First-principles data

Task: estimate the rVV10 result for ZrPtS₃Te in P3m1 (-1% biaxial strain in the (0001) plane).
Answer: volume 23 A^3/atom

Q: What does HSE06 give for β′-MoO3 in P21/c?
A: The calculated band gap Eg is 2.8 eV.
In experiments on MoO3 (orthorhombic alpha-MoO3, Pnma), the band gap is 3.2 eV.